Computed values

| compound | space group | case | method | remark | result | experiment |
|---|---|---|---|---|---|---|
| Sc2NiAg | P4/mmm, tetragonal | - | TM | - | calculated band gap 0.0 eV | - |
| PdPt2Al4 | C2/m, monoclinic | - | SevenNet-0 (machine-learned potential) | - | shear modulus (Hill average) 17.89 GPa; Young's modulus (Hill average) 50.92 GPa; Poisson's ratio (Hill average) 0.424; longitudinal speed of sound in a polycrystal 3.899 km/s; transverse speed of sound in a polycrystal 1.419 km/s; elastic Debye temperature 189.8 K | - |
| RbLiGeF6 | P312, trigonal | +1% (11-20) biaxial strain | HSE06 | - | strain normal to the (11-20) plane -0.762 % | - |
| double perovskite Ba2CoWO6 | - | - | HSE06 | - | net moment 0.3 μB/atom | saturation moment per atom 0.21 μB (in a saturating field, 1.6 K, pulsed-field magnetization) |
| TlInF6 | R-3, rhombohedral | constrained to the BiInF6 lattice | r2SCAN | - | mean distance to the nearest neighbour 2.104 Å; mean distance from the Tl site to its 6 nearest neighbours 2.181 Å | - |
| Cs3RbRhO4 | Cm | - | mBEEF | - | largest spin moment on one atom 1.622 μB | - |
| WMoS3Se | - | freestanding sheet | revTPSS | doubtful | hole mass (harmonic mean over directions) 0.493 m_e | - |
| Fe3Pt2Ni | C2/m, monoclinic | at p = 3 GPa | HSE12s | - | calculated band gap 0.0 eV | - |
| Ti2BiSb3 | Fmm2, orthorhombic | +1% (001) biaxial strain | GAM | - | density of states within about 0.2 eV of the Fermi level 0.466 states/eV per atom; energy relative to the unstrained cell 1.379 meV/atom; mean in-plane stress, positive in tension 1.659 GPa | - |
| HfCoGe2 | P4/nmm | - | LDA | - | energy of formation -0.6 eV/atom | - |
| EuFCl | P4/nmm, tetragonal | - | TASK | - | net moment 2.3 μB/atom | - |
| NbIrCuAl | P4_2/mmc, tetragonal | - | PBEsol+SOC | - | density of states within about 0.2 eV of the Fermi level 0.546 states/eV per atom | - |
| Li5HF4 | R-3m | +1.5% biaxial strain in the (0001) plane | PBEsol | - | mean electron mass 0.74 m_e | - |
| antifluorite K2SnCl6 | - | uniaxial [110] strain of -2.25% | PET-MAD-S 1.6 (machine-learned potential) | - | volume 27 Å³/atom | unstrained K2SnCl6 (Fm-3m): volume 27.45 Å³/atom (diffraction) |
| B4P2BiSb | P3m1, trigonal | - | PBEsol | - | density of states within about 0.2 eV of the Fermi level 0.101 states/eV per atom | - |
| ZrNi4Sb | F-43m, cubic | ε_biax = +2.4% in the (001) plane, all other strains zero | HSE03 | - | net moment 0.2 μB/atom | - |
| MgHgZn8Se6Te4 | C2, monoclinic | - | PET-OMat-S (machine-learned potential) | - | lowest optical phonon at the zone centre (negative if imaginary) 28.38 cm⁻¹ | - |
| GeF4 | I-43m, cubic | at p = 2 GPa | HSE06+BSE | - | binding energy of the lowest direct exciton 3.094 eV; energy of the lowest bright exciton 5.765 eV; onset of strong absorption (10 per μm) 5.553 eV; reflectance at 589 nm 3.649 %; refractive index at 589 nm 1.472 | - |
| Pd4CuAu | C2/m | - | WC | - | density of states within about 0.2 eV of the Fermi level 1.400 states/eV per atom | - |
| TiGa7 | Fm-3m | +1% biaxial strain in the (001) plane | HSE06 | - | volume 17 Å³/atom | - |
| Nb8Cr | I4/mmm, tetragonal | - | BEEF-vdW | - | density of states within about 0.2 eV of the Fermi level 1.378 states/eV per atom | - |
| Os4Al | I4/m, tetragonal | - | r2SCAN-L | - | density of states within about 0.2 eV of the Fermi level 0.934 states/eV per atom | - |
| CaLaCo4As4 | P4/mmm, tetragonal | - | PBEsol | - | calculated band gap 0.0 eV | - |
| ZrRhGa | P-6m2, hexagonal | - | HISS | - | calculated band gap 0.0 eV | - |
| FeVO4 | C2/m | - | PBEsol | not the ground state | net moment 0.6 μB/atom | - |
| AgCo | P4/mmm, tetragonal | - | PBEsol+SOC | - | net moment 0.9 μB/atom | - |
| Sc2AgGa2 | P4/mbm, tetragonal | - | r2SCAN | - | lattice constant a 6.766 Å; lattice constant c 4.118 Å; density 5.940 g/cm³; mean distance to the nearest neighbour 2.669 Å | - |
| Ba2MnNiAs2N | P1, triclinic | parallel spins | HSE06 | - | calculated band gap 0.0 eV | - |
| La6GeBi2 | Amm2, orthorhombic | - | r2SCAN+D3(BJ) | - | volume 32 Å³/atom | - |
| corundum-type Mg4Ta2O9 | P-3c1, trigonal | +1% (11-20) biaxial strain | PBEsol | - | energy relative to the unstrained cell 1.715 meV/atom; mean in-plane stress, positive in tension 2.808 GPa | - |
| Sn4ZnTe5 | I4/mmm, tetragonal | - | PBEsol | - | density of states within about 0.2 eV of the Fermi level 0.178 states/eV per atom | - |
| In2BiSe | R-3m | on the lattice of In2BiTe | HSEsol | - | density of states within about 0.2 eV of the Fermi level 0.353 states/eV per atom; mean Fermi velocity 10.01 10⁵ m/s | - |